{"compound": "trigonal C1 Si3", "space_group": "P-3m1", "method": "GFN1-xTB (tight binding)", "remark": "without LO-TO splitting", "highest zone-center phonon [cm-1]": 661}
{"compound": "tetragonal Cs1 Mg1 Sb1", "space_group": "P4/nmm", "method": "PET-OMat-S+D3(BJ) (machine-learned potential)", "remark": "without LO-TO splitting", "highest zone-center phonon [cm-1]": 254}
{"compound": "orthorhombic C4 Mo1 Ta2 Zr1", "space_group": "Pmmm", "method": "PET-OMat-S (machine-learned potential)", "remark": "without LO-TO splitting", "highest zone-center phonon [cm-1]": 639}
{"compound": "L10 CoPt", "space_group": "P4/mmm", "system": "+1.2% [110] uniaxial strain", "method": "BEEF-vdW", "remark": "without LO-TO splitting", "highest zone-center phonon [cm-1]": 203}
{"compound": "L21 Co2MnGa", "system": "(111) biaxial strain, ε∥ = +2%, ε⊥ = 0", "method": "PBEsol", "remark": "without LO-TO splitting", "highest zone-center phonon [cm-1]": 264, "measured": "Co2MnGa (Fm-3m): highest zone-centre phonon = 260 cm⁻¹ (film, room-temperature infrared reflectance and transmittance)"}
{"compound": "tetragonal Al1 La2 Ni2 Si1", "space_group": "P4mm", "method": "HSE06", "remark": "without LO-TO splitting", "highest zone-center phonon [cm-1]": 314}
{"compound": "cubic Ba1 Si2", "space_group": "P4332", "system": "+2.4% biaxial strain parallel to (001)", "method": "SOGGA", "remark": "without LO-TO splitting", "highest zone-center phonon [cm-1]": 373, "measured": "Ba1 Si2 (orthorhombic, Pnma): highest zone-centre phonon = 486 cm⁻¹ (film, Raman microscopy)"}
{"compound": "trigonal Hf1 Pt2 Se5 Te1", "space_group": "P3m1", "system": "-1.6% biaxial strain parallel to (0001)", "method": "r²SCAN+D3(BJ)", "remark": "without LO-TO splitting", "highest zone-center phonon [cm-1]": 234}
{"compound": "triclinic Ba1 Cu2 S3 Se1 Si1", "space_group": "P1", "system": "keeping the BaCu2GeS3Se lattice", "method": "PET-MAD-S 1.6 (machine-learned potential)", "remark": "without LO-TO splitting", "highest zone-center phonon [cm-1]": 488}
{"compound": "orthorhombic Al1 Cu1 Mg1", "space_group": "Imma", "system": "at 20 GPa", "method": "PET-OMAD-S (machine-learned potential)", "remark": "without LO-TO splitting", "highest zone-center phonon [cm-1]": 567}
{"compound": "tetragonal Al2 Sr1 Te4", "space_group": "I422", "system": "-0.75% biaxial strain parallel to (001)", "method": "PBEsol", "remark": "without LO-TO splitting", "highest zone-center phonon [cm-1]": 342}
{"compound": "cubic CdSe", "space_group": "F-43m", "system": "-1.5% [110] uniaxial strain", "method": "PBE0", "remark": "without LO-TO splitting", "highest zone-center phonon [cm-1]": 166, "measured": "unstrained CdSe (zincblende, F-43m): zone-centre TO phonon = 169 cm⁻¹ (300 K)"}
{"compound": "SiGe", "space_group": "Amm2", "system": "+4.5% shear strain between [100] and [001]", "method": "PBEsol", "remark": "without LO-TO splitting", "highest zone-center phonon [cm-1]": 474, "measured": "Si0.5Ge0.5 (diamond-type random alloy, Fd-3m): highest zone-centre phonon = 490 cm⁻¹ (film, 300 K, Raman scattering)"}
{"compound": "tetragonal Ga2 Te5", "space_group": "I4/m", "system": "under uniaxial strain of +2.25% in the [100] direction, other dimensions fixed", "method": "LDA", "remark": "without LO-TO splitting", "highest zone-center phonon [cm-1]": 231}
{"compound": "monoclinic As1 Ru1 Se1", "space_group": "P21/c", "system": "keeping the FeAsSe lattice", "method": "PET-MAD-S 1.6 (machine-learned potential)", "remark": "without LO-TO splitting", "highest zone-center phonon [cm-1]": 360}
{"compound": "rhombohedral In1 N1 Ti2", "space_group": "R3m", "method": "MACE-MPA-0 (machine-learned potential)", "remark": "without LO-TO splitting", "highest zone-center phonon [cm-1]": 516}
{"compound": "monoclinic Fe9 Ge1", "space_group": "C2/m", "system": "at 20 GPa", "method": "PBEsol", "remark": "without LO-TO splitting", "highest zone-center phonon [cm-1]": 364}
{"compound": "tetragonal Ag1 Cu2 Sb1 Te4", "space_group": "I-42m", "system": "at 4 GPa", "method": "r²SCAN", "remark": "without LO-TO splitting", "highest zone-center phonon [cm-1]": 200}
{"compound": "rhombohedral BaTiO3", "space_group": "R3m", "system": "+2% biaxial strain in the (10-10) plane", "method": "PBEsol", "remark": "without LO-TO splitting", "highest zone-center phonon [cm-1]": 541, "measured": "unstrained BaTiO3 (R3m): highest zone-centre phonon = 522 cm⁻¹ (single crystal, Raman scattering)"}
{"compound": "hexagonal Au1 Ba1 Si1", "space_group": "P63/mmc", "method": "PBEsol", "remark": "without LO-TO splitting", "highest zone-center phonon [cm-1]": 277}
{"compound": "trigonal Al2 C2 Ti3 V1", "space_group": "P3m1", "method": "PBEsol", "remark": "without LO-TO splitting", "highest zone-center phonon [cm-1]": 677}
{"compound": "tetragonal Ag2 Ba1 P2", "space_group": "I4/mmm", "method": "r²SCAN", "remark": "without LO-TO splitting", "highest zone-center phonon [cm-1]": 358}
{"compound": "trigonal In1 N3 Sc2", "space_group": "P-3m1", "method": "r²SCAN", "remark": "without LO-TO splitting", "highest zone-center phonon [cm-1]": 632}
{"compound": "trigonal Ba2 S3 Y1", "space_group": "P-3m1", "method": "PBEsol", "remark": "without LO-TO splitting", "highest zone-center phonon [cm-1]": 254}
{"compound": "cinnabar-type HgTe", "method": "MACE-MPA-0 (machine-learned potential)", "remark": "without LO-TO splitting", "highest zone-center phonon [cm-1]": 166, "measured": "HgTe (zinc blende, F-43m): highest zone-centre phonon = 116 cm⁻¹ (film, 1.5 K, resonant Raman scattering)"}
{"compound": "trigonal Mg1 Se3 Te1 Zn3", "space_group": "P3m1", "system": "(11-20) biaxial strain, ε∥ = +1%, ε⊥ = 0", "method": "r²SCAN", "remark": "without LO-TO splitting", "highest zone-center phonon [cm-1]": 297}
{"compound": "orthorhombic Ga1 In1 Te3", "space_group": "Cmc21", "system": "+4.5% [100] uniaxial strain", "method": "LDA", "remark": "without LO-TO splitting", "highest zone-center phonon [cm-1]": 230}
{"compound": "tetragonal K2 Li2 Se1 Te1", "space_group": "P4mm", "system": "+2.4% [110] uniaxial strain", "method": "LDA", "remark": "without LO-TO splitting", "highest zone-center phonon [cm-1]": 356}
{"compound": "D03 Fe3Ga", "method": "HSE06", "remark": "without LO-TO splitting", "highest zone-center phonon [cm-1]": 260}
{"compound": "cubic Ir1 Mg1 Ru1 Ti1", "space_group": "F-43m", "system": "+1% biaxial strain parallel to (111)", "method": "PET-MAD-S 1.6 (machine-learned potential)", "remark": "without LO-TO splitting", "highest zone-center phonon [cm-1]": 332}
{"compound": "trigonal Cs1 La1 Mo2 O8", "space_group": "P-3m1", "method": "BEEF-vdW", "remark": "without LO-TO splitting", "highest zone-center phonon [cm-1]": 911}
{"compound": "GeSi10C", "space_group": "P3m1", "system": "-3% biaxial strain in the (0001) plane", "method": "MACE-MPA-0 (machine-learned potential)", "remark": "without LO-TO splitting", "highest zone-center phonon [cm-1]": 650}